DFT results

Compound & Symmetry & System & Method & Remark & Result & expt. \\
\hline
orthorhombic copper germanium telluride (Cu2GeTe3) & No. 44 & -2.25% strain along the [001] axis, no transverse cell relaxation & PET-OMat-S (machine-learned potential) & - & lowest Γ-point phonon frequency excluding acoustic modes (imaginary reported as negative) 42.96 cm⁻¹ & - \\
rhombohedral WY6O12 & No. 148 & ε_[0001] = +1.2%, uniaxial & r2SCAN meta-GGA & - & average volume per atom 14 Å^3/atom & unstrained WY6O12 (R-3): volume 13.48 Å³/atom (diffraction) \\
TaRu3Ge2 & P4/mmm & +1.6% uniaxial strain along [001] & HSE06 hybrid DFT & - & average volume per atom 14 Å^3/atom & - \\
tetragonal SnCuNb4 & No. 97 & lattice parameters set to Nb4CuGa values & SevenNet-0 (machine-learned potential) & without LO-TO splitting & highest optical phonon frequency at Γ 285 cm⁻¹ & - \\